Relaxed structures from a DFT study of interstitial P in MoO3 (Pnma)

They can include metastable forms and reference structures, such as a clean host or a free molecule. Learned potentials proposed many of the starting structures, and made any amorphous part.

A periodic cell (Mo32O96P, atomic moments summing to 0.9 μB), relaxed in r2SCAN+rVV10 with forces of up to 0.33 eV/Å left:
129
Lattice="0 7.3568 -7.8071 0 -7.3568 -7.8071 -13.7642 0 0" pbc="T T T"
O -5.91 -0.927 -13.694
O -1.237 -0.919 -13.721
O -3.739 0.86 -13.681
O -10.026 -0.918 -13.577
O -12.548 0.924 -13.601
O -7.759 0.949 -13.622
Mo -8.368 -0.931 -13.481
Mo -5.386 0.826 -13.482
Mo -1.45 -0.92 -11.994
Mo -1.453 2.76 -11.996
O -5.648 -2.812 -11.796
O -3.108 -0.928 -11.808
O -3.112 2.758 -11.827
O -0.917 -2.757 -11.698
O -12.855 -0.92 -11.726
O -8.118 -0.914 -11.69
O -0.924 0.919 -11.696
O -5.632 0.963 -11.711
O -12.868 2.758 -11.72
O -10.666 -2.78 -11.601
O -10.668 0.943 -11.605
O -8.186 2.76 -11.649
Mo -12.321 -2.76 -11.426
Mo -12.323 0.92 -11.426
Mo -8.379 -4.597 -9.981
Mo -5.406 -2.669 -10.035
O -3.754 -2.717 -9.87
O -1.231 -4.595 -9.814
O -7.765 -2.778 -9.8
O -5.909 -0.921 -9.785
O -1.233 -0.923 -9.817
O -3.726 0.953 -9.812
O -1.235 2.762 -9.822
O -3.725 4.566 -9.812
O -12.548 -2.756 -9.7
O -10.02 -0.922 -9.685
O -12.55 0.915 -9.7
O -7.805 0.909 -9.728
Mo -5.38 0.959 -9.729
O -10.06 2.759 -9.663
O -5.965 2.759 -9.744
O -12.55 4.602 -9.7
O -7.805 4.608 -9.724
Mo -5.38 4.559 -9.726
O -10.003 -4.597 -9.649
O -6.002 -4.599 -9.586
Mo -8.362 -0.915 -9.575
Mo -8.405 2.759 -9.643
Mo -1.453 -4.596 -8.09
Mo -1.457 -0.92 -8.091
Mo -1.446 2.76 -8.095
Mo -1.457 6.439 -8.091
O -3.113 -4.596 -7.909
O -3.115 -0.924 -7.913
O -5.627 0.909 -7.858
O -3.102 2.76 -7.907
O -5.627 4.61 -7.856
O -3.114 6.439 -7.913
O -0.926 -6.435 -7.794
O -5.634 -6.075 -7.841
O -12.862 -4.599 -7.823
O -7.764 -4.599 -7.817
P -6.2 -4.598 -7.834
O -5.633 -3.123 -7.841
O -0.926 -2.759 -7.789
O -8.119 -0.97 -7.781
O -12.868 -0.923 -7.816
O -0.922 0.92 -7.796
O -12.86 2.758 -7.822
O -8.154 2.756 -7.795
O -0.922 4.6 -7.792
O -12.868 6.438 -7.816
O -8.119 6.489 -7.781
O -10.669 -6.439 -7.701
O -10.67 -2.756 -7.701
O -10.674 0.903 -7.707
O -10.674 4.614 -7.706
Mo -12.323 -6.438 -7.522
Mo -12.323 -2.76 -7.521
Mo -12.327 0.915 -7.522
Mo -12.327 4.6 -7.521
O -5.985 -4.598 -6.088
Mo -5.392 0.957 -6.007
Mo -5.391 4.56 -6.005
O -10.005 -4.598 -5.858
O -1.23 -4.6 -5.915
O -3.739 -2.697 -5.873
O -5.911 -0.912 -5.888
O -1.236 -0.914 -5.913
O -7.811 0.906 -5.867
O -3.736 0.957 -5.928
O -10.064 2.758 -5.858
Mo -8.412 2.759 -5.939
O -5.976 2.758 -5.948
O -1.233 2.757 -5.913
O -7.812 4.611 -5.87
O -3.735 4.559 -5.927
O -12.548 -2.763 -5.794
O -7.759 -2.788 -5.819
O -10.026 -0.92 -5.77
O -12.546 0.921 -5.794
O -12.547 4.596 -5.794
Mo -5.386 -2.665 -5.673
Mo -8.368 -0.908 -5.674
Mo -8.364 -4.598 -5.613
Mo -1.45 -0.916 -4.187
Mo -1.445 2.76 -4.188
O -3.107 -0.908 -4.001
O -5.648 0.973 -3.99
O -3.102 2.757 -3.994
O -5.632 -2.801 -3.903
O -0.925 -2.756 -3.893
O -12.855 -0.92 -3.919
O -8.117 -0.929 -3.883
O -0.916 0.92 -3.886
O -12.864 2.758 -3.912
O -8.204 2.759 -3.945
O -10.668 -2.781 -3.798
O -10.665 0.941 -3.794
Mo -12.323 -2.761 -3.619
Mo -12.321 0.919 -3.619
Mo -5.407 0.829 -2.229
O -3.754 0.877 -2.064
O -5.91 -0.919 -1.978
O -1.232 -0.92 -2.01
O -7.766 0.939 -1.997
O -10.02 -0.92 -1.878
O -12.547 0.917 -1.892
Mo -8.362 -0.925 -1.767

A periodic cell (Mo32O96P, charge +2, atomic moments summing to 0.9 μB), relaxed in r2SCAN+rVV10 with forces of up to 0.33 eV/Å left:
129
Lattice="0 7.3568 -7.8071 0 -7.3568 -7.8071 -13.7642 0 0" pbc="T T T"
O -5.906 -0.916 -13.724
O -1.242 -0.918 -13.721
O -3.739 0.856 -13.689
O -12.55 0.924 -13.596
O -7.783 0.942 -13.649
O -10.025 -0.922 -13.54
Mo -5.379 0.824 -13.489
Mo -8.374 -0.929 -13.425
Mo -1.449 -0.92 -11.997
Mo -1.452 2.76 -12.001
O -5.646 -2.804 -11.795
O -3.113 -0.927 -11.812
O -3.118 2.757 -11.83
O -0.92 -2.757 -11.699
O -12.861 -0.92 -11.721
O -8.094 -0.914 -11.681
O -0.927 0.919 -11.697
O -5.627 0.962 -11.737
O -12.875 2.758 -11.716
O -8.177 2.76 -11.665
O -10.669 -2.782 -11.595
O -10.671 0.945 -11.596
Mo -12.33 -2.76 -11.419
Mo -12.332 0.92 -11.419
Mo -5.397 -2.669 -10.051
Mo -8.398 -4.597 -9.984
O -3.753 -2.712 -9.883
O -1.236 -4.595 -9.816
O -7.787 -2.771 -9.799
O -5.909 -0.932 -9.765
O -1.238 -0.923 -9.818
O -7.797 0.913 -9.757
O -3.717 0.945 -9.822
O -5.93 2.759 -9.772
O -1.24 2.762 -9.822
O -7.797 4.604 -9.754
O -3.717 4.573 -9.821
O -10.013 -4.597 -9.653
O -12.549 -2.756 -9.695
O -10.015 -0.919 -9.662
O -12.553 0.916 -9.695
Mo -5.361 0.957 -9.727
O -10.048 2.759 -9.658
O -12.553 4.601 -9.696
Mo -5.362 4.56 -9.725
O -6.003 -4.599 -9.597
Mo -8.401 2.759 -9.639
Mo -8.366 -0.916 -9.519
Mo -1.453 -4.596 -8.095
Mo -1.455 -0.921 -8.095
Mo -1.445 2.76 -8.098
Mo -1.455 6.44 -8.095
O -3.118 -4.596 -7.915
O -3.119 -0.924 -7.917
O -5.605 0.924 -7.868
O -3.108 2.76 -7.911
O -5.606 4.593 -7.867
O -3.119 6.439 -7.916
O -0.929 -6.435 -7.795
O -5.635 -6.073 -7.848
O -12.865 -4.599 -7.818
O -7.768 -4.599 -7.833
P -6.203 -4.598 -7.843
O -5.635 -3.125 -7.848
O -0.928 -2.759 -7.79
O -8.112 -0.951 -7.77
O -12.875 -0.923 -7.811
O -0.926 0.92 -7.797
O -12.868 2.758 -7.816
O -8.12 2.757 -7.804
O -0.925 4.6 -7.793
O -12.875 6.438 -7.811
O -8.112 6.471 -7.769
O -10.671 -6.444 -7.693
O -10.671 -2.752 -7.693
O -10.678 0.905 -7.7
O -10.678 4.613 -7.7
Mo -12.33 -6.439 -7.514
Mo -12.33 -2.76 -7.514
Mo -12.337 0.914 -7.515
Mo -12.337 4.601 -7.515
O -5.991 -4.598 -6.096
Mo -5.371 0.959 -6.031
Mo -5.371 4.557 -6.029
O -10.015 -4.598 -5.856
O -1.237 -4.6 -5.916
O -3.74 -2.694 -5.881
O -5.907 -0.924 -5.919
O -1.242 -0.915 -5.914
O -7.803 0.909 -5.872
O -3.725 0.951 -5.941
O -10.055 2.759 -5.871
Mo -8.411 2.759 -5.943
O -5.945 2.758 -5.94
O -1.239 2.756 -5.913
O -7.804 4.609 -5.875
O -3.725 4.565 -5.94
O -12.549 -2.763 -5.789
O -7.783 -2.78 -5.846
O -12.549 0.922 -5.79
O -12.549 4.596 -5.789
Mo -5.379 -2.663 -5.679
O -10.025 -0.915 -5.734
Mo -8.382 -4.597 -5.618
Mo -8.375 -0.909 -5.618
Mo -1.449 -0.916 -4.19
Mo -1.446 2.759 -4.191
O -3.112 -0.909 -4.005
O -5.646 0.964 -3.988
O -3.109 2.757 -3.998
O -5.627 -2.8 -3.929
O -0.928 -2.757 -3.895
O -12.86 -0.92 -3.914
O -8.095 -0.927 -3.874
O -0.919 0.92 -3.887
O -12.872 2.758 -3.908
O -8.199 2.76 -3.942
O -10.671 -2.784 -3.788
O -10.669 0.944 -3.788
Mo -12.331 -2.762 -3.612
Mo -12.33 0.919 -3.611
Mo -5.398 0.828 -2.244
O -3.753 0.873 -2.075
O -5.91 -0.908 -1.957
O -1.238 -0.921 -2.011
O -7.788 0.932 -1.996
O -10.014 -0.922 -1.855
O -12.548 0.917 -1.887
Mo -8.366 -0.922 -1.711

A periodic cell (Mo32O96P, charge +4, atomic moments summing to 0.9 μB), relaxed in r2SCAN+rVV10 with forces of up to 0.28 eV/Å left:
129
Lattice="0 7.3568 -7.8071 0 -7.3568 -7.8071 -13.7642 0 0" pbc="T T T"
Mo -5.397 0.871 -13.949
O -1.237 -0.912 -13.756
O -3.743 0.923 -13.783
O -5.928 -0.934 -13.629
O -9.973 -0.835 -13.577
O -12.57 0.928 -13.639
O -7.715 0.937 -13.613
Mo -8.324 -0.932 -13.359
Mo -1.455 -0.926 -12.019
Mo -1.458 2.76 -12.003
O -3.107 -0.924 -11.842
O -5.638 0.955 -11.778
O -3.109 2.758 -11.829
O -5.625 -2.78 -11.75
O -0.917 -2.758 -11.706
O -12.855 -0.911 -11.701
O -0.904 0.916 -11.707
O -12.876 2.76 -11.692
O -10.668 -2.769 -11.568
O -8.133 -0.914 -11.615
O -10.712 0.957 -11.615
O -8.213 2.761 -11.622
Mo -12.324 -2.759 -11.41
Mo -12.357 0.922 -11.351
Mo -5.404 4.575 -10.05
Mo -8.103 -4.598 -9.966
Mo -5.382 -2.716 -10.032
Mo -5.404 0.943 -10.05
O -3.729 -2.775 -9.87
O -3.751 0.961 -9.893
O -3.751 4.558 -9.892
O -1.269 -4.595 -9.799
O -5.919 -0.904 -9.754
O -1.249 -0.923 -9.803
O -5.999 2.759 -9.751
O -1.212 2.761 -9.818
O -6.045 -4.598 -9.727
O -12.553 -2.776 -9.676
O -7.744 -2.764 -9.749
O -7.82 0.924 -9.73
O -7.82 4.594 -9.728
O -12.516 0.907 -9.624
O -10.029 2.76 -9.638
O -12.517 4.612 -9.626
O -9.866 -4.598 -9.47
O -9.985 -0.97 -9.549
Mo -8.325 -0.907 -9.451
Mo -8.377 2.759 -9.541
Mo -1.498 -4.596 -8.087
Mo -1.535 -0.861 -8.092
Mo -1.472 2.76 -8.099
Mo -1.534 6.379 -8.092
O -3.187 -0.88 -7.964
O -3.124 2.759 -7.961
O -3.186 6.398 -7.963
O -5.624 -6.446 -7.866
O -3.149 -4.597 -7.916
O -5.625 -2.752 -7.868
O -5.653 0.935 -7.862
O -5.654 4.583 -7.864
O -0.861 -6.464 -7.789
O -13.014 -4.598 -7.806
P -9.92 -4.598 -7.751
O -8.358 -4.599 -7.757
O -0.859 -2.729 -7.786
O -12.708 -0.959 -7.811
O -0.91 0.913 -7.799
O -12.823 2.76 -7.785
O -0.91 4.607 -7.795
O -12.714 6.477 -7.812
O -10.742 -5.942 -7.737
O -10.742 -3.254 -7.738
O -8.053 -0.946 -7.72
O -8.141 2.758 -7.741
O -8.053 6.466 -7.72
O -10.618 0.968 -7.626
O -10.619 4.552 -7.625
Mo -12.557 -6.449 -7.53
Mo -12.556 -2.746 -7.53
Mo -12.272 0.956 -7.489
Mo -12.273 4.564 -7.489
Mo -5.396 -2.712 -6.144
Mo -5.409 0.943 -6.141
Mo -5.408 4.575 -6.142
O -9.843 -4.598 -6.015
O -3.742 -2.762 -5.979
O -3.753 0.957 -5.99
O -3.753 4.56 -5.993
O -6.043 -4.599 -5.886
O -1.247 -4.6 -5.933
O -1.237 -0.922 -5.95
Mo -8.391 2.758 -5.892
O -1.227 2.757 -5.945
O -12.57 -2.768 -5.832
O -7.714 -2.776 -5.808
O -9.972 -1.005 -5.771
O -5.928 -0.907 -5.823
O -12.547 0.898 -5.779
O -7.825 0.91 -5.815
O -10.036 2.759 -5.755
O -5.999 2.759 -5.832
O -12.547 4.623 -5.779
O -7.826 4.607 -5.818
Mo -8.323 -0.909 -5.552
Mo -8.083 -4.598 -5.523
Mo -1.456 -0.909 -4.212
Mo -1.455 2.76 -4.221
O -5.637 -2.795 -3.971
O -3.107 -0.913 -4.035
O -3.107 2.758 -4.044
O -0.904 -2.752 -3.904
O -12.856 -0.926 -3.895
O -5.627 0.941 -3.942
O -0.917 0.921 -3.895
O -12.849 2.759 -3.917
O -8.197 2.758 -3.878
O -10.712 -2.792 -3.808
O -8.133 -0.928 -3.808
O -10.668 0.931 -3.76
Mo -12.323 0.921 -3.602
Mo -12.357 -2.759 -3.545
Mo -5.381 0.877 -2.224
O -3.728 0.936 -2.064
O -1.249 -0.92 -1.996
O -5.919 -0.934 -1.948
O -12.553 0.938 -1.868
O -7.744 0.924 -1.944
O -9.986 -0.869 -1.741
Mo -8.325 -0.933 -1.644

A periodic cell (Mo32O96P, charge +5), relaxed in r2SCAN+rVV10 with forces of up to 0.52 eV/Å left:
129
Lattice="0 7.3568 -7.8071 0 -7.3568 -7.8071 -13.7642 0 0" pbc="T T T"
Mo -5.437 0.932 -13.966
O -3.787 0.933 -13.777
O -1.262 -0.953 -13.728
O -5.985 -0.915 -13.659
O -12.532 0.936 -13.559
O -7.778 0.908 -13.648
O -9.941 -0.923 -13.544
Mo -8.294 -0.919 -13.287
Mo -1.496 -0.92 -11.99
Mo -1.524 2.758 -11.98
O -5.67 -2.759 -11.769
O -3.146 -0.944 -11.84
O -3.176 2.771 -11.821
O -0.906 -2.757 -11.682
O -12.853 -0.931 -11.681
O -5.642 0.92 -11.746
O -0.953 0.917 -11.699
O -10.708 -2.752 -11.614
O -8.141 -0.908 -11.562
O -12.887 2.781 -11.643
O -8.137 2.767 -11.611
O -10.702 0.963 -11.458
Mo -12.352 -2.756 -11.396
Mo -12.361 0.924 -11.346
Mo -5.414 -2.757 -10.049
Mo -5.337 0.847 -10.04
Mo -5.365 4.601 -10.029
O -3.762 -2.759 -9.907
O -3.685 0.862 -9.927
O -1.258 -4.596 -9.798
O -1.259 -0.918 -9.798
O -7.947 0.956 -9.755
O -1.297 2.737 -9.783
O -7.604 4.594 -9.766
O -3.715 4.603 -9.848
O -5.98 -4.6 -9.739
O -7.829 -2.755 -9.73
O -5.977 -0.914 -9.745
O -6.009 2.724 -9.733
O -9.903 3.316 -9.675
O -12.113 4.601 -9.711
O -12.522 -2.752 -9.627
O -12.636 0.923 -9.632
O -10.046 -4.516 -9.544
O -10.043 -0.988 -9.542
Mo -8.038 2.745 -9.491
Mo -8.388 -4.549 -9.427
Mo -8.385 -0.957 -9.428
P -10.648 4.59 -9.276
Mo -1.532 -4.572 -8.079
Mo -1.534 -0.941 -8.079
Mo -1.557 2.685 -8.069
Mo -1.558 6.516 -8.069
O -5.646 -6.439 -7.897
O -3.185 -4.575 -7.944
O -5.674 -2.754 -7.892
O -3.187 -0.94 -7.947
O -5.644 0.92 -7.897
O -3.21 2.712 -7.928
O -5.638 4.603 -7.884
O -3.21 6.492 -7.934
O -0.962 -6.416 -7.75
O -12.823 -4.58 -7.771
O -0.949 -2.756 -7.799
O -12.822 -0.93 -7.768
O -12.932 2.789 -7.77
O -8.092 2.778 -7.794
O -0.898 4.6 -7.817
O -12.922 6.41 -7.767
O -8.089 6.421 -7.798
O -10.704 -6.546 -7.716
O -8.098 -4.616 -7.723
Mo -12.312 -2.754 -7.71
O -8.095 -0.894 -7.723
O -0.966 0.902 -7.749
O -10.707 1.047 -7.72
O -10.81 4.59 -7.711
O -10.667 -2.755 -7.582
Mo -12.347 -6.43 -7.473
Mo -12.348 0.923 -7.473
Mo -12.713 4.601 -7.398
Mo -5.438 -2.755 -6.171
Mo -5.437 0.912 -6.158
Mo -5.424 4.602 -6.145
O -3.786 -2.754 -6.004
O -3.788 0.907 -5.968
O -3.772 4.602 -5.979
O -1.275 -4.574 -5.895
O -1.278 -0.941 -5.895
O -5.985 2.76 -5.857
O -1.26 2.792 -5.918
O -5.984 -4.591 -5.839
O -12.731 -2.759 -5.844
O -7.836 -2.756 -5.848
O -5.986 -0.921 -5.834
O -9.977 -0.841 -5.753
O -12.529 0.914 -5.75
O -7.779 0.936 -5.837
O -7.789 4.601 -5.834
O -9.978 -4.672 -5.747
O -9.941 2.767 -5.734
O -12.594 4.596 -5.721
Mo -8.327 -4.609 -5.549
Mo -8.327 -0.906 -5.55
Mo -8.295 2.764 -5.478
Mo -1.522 -0.915 -4.171
Mo -1.495 2.762 -4.181
Mo -12.41 -2.758 -4.091
O -10.741 -2.76 -4.083
O -3.174 -0.928 -4.01
O -3.145 2.782 -4.033
O -5.595 -2.758 -3.93
O -5.645 0.928 -3.938
O -0.949 0.925 -3.89
O -12.848 2.775 -3.868
O -0.942 -2.757 -3.841
O -12.882 -0.937 -3.839
O -8.143 -0.925 -3.802
O -8.139 2.752 -3.753
O -10.697 0.879 -3.652
Mo -12.357 0.92 -3.539
Mo -5.339 0.996 -2.232
O -3.687 0.98 -2.119
O -1.289 -0.897 -1.974
O -9.897 -1.491 -1.864
O -6.016 -0.881 -1.933
O -7.96 0.887 -1.946
O -12.631 0.915 -1.824
Mo -8.043 -0.899 -1.687

A periodic cell (Mo32O96P, charge +4, atomic moments summing to 0.9 μB), relaxed in r2SCAN+rVV10 with forces of up to 0.14 eV/Å left:
129
Lattice="0 7.3568 -7.8071 0 -7.3568 -7.8071 -13.7642 0 0" pbc="T T T"
Mo -5.359 0.839 -13.92
O -3.712 1.015 -13.762
O -1.169 -0.951 -13.721
O -9.828 -0.648 -13.651
O -7.666 0.916 -13.741
O -5.701 -0.968 -13.633
O -12.439 0.905 -13.599
Mo -8.907 0.615 -12.372
Mo -1.441 -0.956 -12.002
Mo -1.431 2.782 -11.994
O -3.096 -0.936 -11.874
O -5.624 -2.772 -11.775
O -3.077 2.761 -11.785
O -0.873 -2.771 -11.687
O -10.696 -2.713 -11.671
O -12.863 -0.923 -11.692
O -5.65 0.891 -11.739
O -0.805 0.91 -11.702
O -12.806 2.719 -11.697
O -10.657 0.792 -11.589
O -8.194 -0.65 -11.47
O -8.29 2.088 -11.5
Mo -12.456 0.9 -11.399
Mo -12.336 -2.781 -11.349
Mo -8.36 -4.589 -9.955
Mo -5.402 -2.786 -10.043
Mo -5.411 0.89 -10.007
Mo -5.428 4.57 -10.009
O -7.767 -2.751 -9.854
O -3.751 -2.772 -9.866
O -3.757 0.899 -9.867
O -7.878 4.508 -9.878
O -5.976 -4.621 -9.762
O -1.2 -4.613 -9.826
O -10 -4.509 -9.762
O -1.22 -0.907 -9.821
O -1.119 2.753 -9.811
O -3.777 4.597 -9.841
O -5.964 -0.951 -9.703
O -12.516 0.909 -9.696
O -6.002 2.725 -9.744
O -12.323 4.579 -9.654
O -12.451 -2.762 -9.631
O -10.011 2.717 -9.588
O -9.938 -1.003 -9.504
Mo -8.351 2.719 -9.509
O -7.782 0.836 -9.407
Mo -8.284 -0.991 -9.328
Mo -1.459 -4.598 -8.106
Mo -1.438 -0.932 -8.089
Mo -1.4 2.732 -8.092
Mo -1.407 6.446 -8.092
O -3.112 -4.615 -7.968
O -3.052 2.742 -7.993
O -8.053 -4.436 -7.941
O -3.087 -0.882 -7.906
O -3.056 6.376 -7.905
O -5.622 -6.451 -7.842
O -0.894 -6.451 -7.787
O -10.666 -6.405 -7.822
O -12.853 -4.597 -7.797
O -5.629 -2.779 -7.806
O -0.92 -2.762 -7.803
O -12.81 -0.949 -7.785
O -5.617 0.927 -7.806
O -0.816 0.928 -7.794
O -12.631 2.801 -7.781
O -5.683 4.558 -7.842
O -0.707 4.579 -7.793
O -8.332 6.238 -7.822
O -12.796 6.416 -7.819
O -10.646 0.811 -7.695
O -8.123 2.814 -7.719
O -8.067 -1.154 -7.572
Mo -12.304 -6.41 -7.529
O -10.625 -2.855 -7.536
Mo -12.296 0.854 -7.462
Mo -12.37 4.61 -7.499
O -10.447 4.905 -7.451
Mo -12.29 -2.791 -7.448
P -9.244 5.644 -6.761
Mo -8.093 -4.508 -6.231
Mo -5.346 -2.722 -6.086
Mo -5.422 0.957 -6.079
Mo -5.332 4.565 -6.127
O -3.692 -2.781 -5.97
O -3.679 4.424 -6.048
O -1.23 -4.604 -5.911
O -1.183 -0.927 -5.919
O -7.869 0.884 -5.878
O -3.771 1.014 -5.908
O -1.183 2.761 -5.926
O -8.379 4.681 -5.926
O -9.699 -4.973 -5.807
O -6.049 -4.601 -5.844
O -5.917 -0.92 -5.802
O -12.494 0.903 -5.75
O -10.119 2.568 -5.829
Mo -8.471 2.692 -5.817
O -6.078 2.789 -5.815
O -12.526 4.619 -5.813
O -12.585 -2.79 -5.741
O -10.036 -0.891 -5.674
Mo -8.384 -0.918 -5.652
O -7.843 -2.805 -5.639
Mo -1.431 -0.933 -4.196
Mo -1.429 2.731 -4.192
O -3.084 -0.946 -4.048
O -8.153 2.749 -3.962
O -3.079 2.749 -4.018
O -10.619 -2.864 -3.894
O -5.629 -2.791 -3.94
O -0.857 -2.769 -3.869
O -12.769 -0.945 -3.879
O -5.71 0.9 -3.915
O -0.881 0.901 -3.895
O -12.826 2.762 -3.895
O -8.054 -0.876 -3.832
O -10.643 0.952 -3.715
Mo -12.253 -2.765 -3.598
Mo -12.303 0.912 -3.576
Mo -5.417 0.885 -2.19
O -3.761 0.854 -2.088
O -10.034 -0.979 -2.032
Mo -8.382 -0.939 -2.002
O -1.195 -0.947 -2.008
O -6.029 -0.952 -1.907
O -12.583 0.913 -1.867
O -7.912 0.918 -1.907

A periodic cell (Mo32O96P, charge +3), relaxed in r2SCAN+rVV10 with forces of up to 0.15 eV/Å left:
129
Lattice="0 7.3568 -7.8071 0 -7.3568 -7.8071 -13.7642 0 0" pbc="T T T"
Mo -5.354 0.839 -13.92
O -7.657 0.901 -13.752
O -3.705 1.013 -13.759
O -1.169 -0.951 -13.72
O -9.843 -0.64 -13.652
O -5.695 -0.966 -13.63
O -12.453 0.905 -13.603
Mo -8.887 0.619 -12.388
Mo -1.44 -0.953 -12
Mo -1.428 2.777 -11.992
O -3.094 -0.934 -11.87
O -5.625 -2.769 -11.777
O -3.073 2.758 -11.781
O -0.878 -2.771 -11.685
O -10.699 -2.706 -11.667
O -12.87 -0.924 -11.692
O -5.646 0.894 -11.742
O -0.812 0.909 -11.7
O -12.814 2.72 -11.697
O -10.665 0.796 -11.593
O -8.18 -0.648 -11.488
O -8.3 2.094 -11.521
Mo -12.44 0.899 -11.399
Mo -12.336 -2.78 -11.35
Mo -5.413 -2.788 -10.045
Mo -5.418 0.891 -10.008
Mo -5.438 4.571 -10.014
Mo -8.368 -4.605 -9.939
O -3.759 -2.771 -9.861
O -3.762 0.901 -9.858
O -7.853 4.499 -9.862
O -5.965 -4.621 -9.761
O -1.199 -4.613 -9.823
O -10.013 -4.533 -9.757
O -7.754 -2.742 -9.84
O -1.222 -0.908 -9.817
O -1.117 2.754 -9.811
O -3.785 4.595 -9.838
O -5.953 -0.948 -9.705
O -12.52 0.908 -9.693
O -5.99 2.724 -9.741
O -12.326 4.577 -9.655
O -12.458 -2.76 -9.631
O -10.008 2.716 -9.578
O -9.942 -1.002 -9.521
Mo -8.344 2.712 -9.485
O -7.756 0.847 -9.425
Mo -8.284 -0.996 -9.347
Mo -1.46 -4.6 -8.103
Mo -1.437 -0.93 -8.085
Mo -1.394 2.738 -8.091
Mo -1.404 6.438 -8.091
O -3.113 -4.617 -7.967
O -3.045 2.749 -7.989
O -8.045 -4.442 -7.942
O -3.086 -0.88 -7.899
O -3.052 6.367 -7.904
O -5.615 -6.454 -7.84
O -0.898 -6.454 -7.788
O -10.67 -6.406 -7.819
O -12.855 -4.596 -7.8
O -5.628 -2.779 -7.809
O -0.925 -2.763 -7.801
O -12.813 -0.947 -7.783
O -5.619 0.931 -7.805
O -0.82 0.929 -7.792
O -12.637 2.802 -7.782
O -5.681 4.56 -7.838
O -0.709 4.578 -7.791
O -8.337 6.254 -7.819
O -12.798 6.411 -7.82
O -10.646 0.811 -7.695
O -8.128 2.807 -7.7
O -8.075 -1.109 -7.586
Mo -12.307 -6.413 -7.533
O -10.628 -2.854 -7.541
Mo -12.29 -2.789 -7.452
Mo -12.292 0.861 -7.465
Mo -12.338 4.611 -7.497
O -10.447 4.91 -7.44
P -9.223 5.657 -6.753
Mo -8.09 -4.504 -6.229
Mo -5.354 -2.722 -6.089
Mo -5.436 0.959 -6.079
Mo -5.334 4.564 -6.125
O -3.698 -2.788 -5.966
O -3.679 4.424 -6.043
O -1.23 -4.605 -5.911
O -1.182 -0.928 -5.916
O -3.782 1.016 -5.902
O -1.183 2.761 -5.922
O -8.375 4.703 -5.909
O -9.7 -4.977 -5.821
O -6.042 -4.607 -5.845
O -5.907 -0.921 -5.807
O -12.498 0.905 -5.752
O -7.858 0.893 -5.841
O -10.132 2.574 -5.811
Mo -8.48 2.691 -5.798
O -6.069 2.794 -5.811
O -12.531 4.619 -5.813
O -12.586 -2.792 -5.744
O -7.826 -2.803 -5.677
O -10.054 -0.885 -5.68
Mo -8.399 -0.908 -5.672
Mo -1.431 -0.935 -4.192
Mo -1.43 2.731 -4.189
O -3.084 -0.949 -4.045
O -3.079 2.749 -4.013
O -10.619 -2.878 -3.896
O -5.631 -2.795 -3.945
O -0.86 -2.771 -3.869
O -12.769 -0.948 -3.881
O -5.708 0.898 -3.919
O -0.887 0.899 -3.893
O -8.157 2.749 -3.948
O -12.828 2.763 -3.894
O -8.06 -0.887 -3.843
O -10.646 0.95 -3.717
Mo -12.25 -2.77 -3.599
Mo -12.302 0.909 -3.58
Mo -5.43 0.883 -2.195
O -3.771 0.851 -2.083
O -10.044 -0.981 -2.046
Mo -8.387 -0.951 -2.033
O -1.192 -0.949 -2.009
O -6.018 -0.956 -1.908
O -12.587 0.911 -1.869
O -7.892 0.905 -1.93
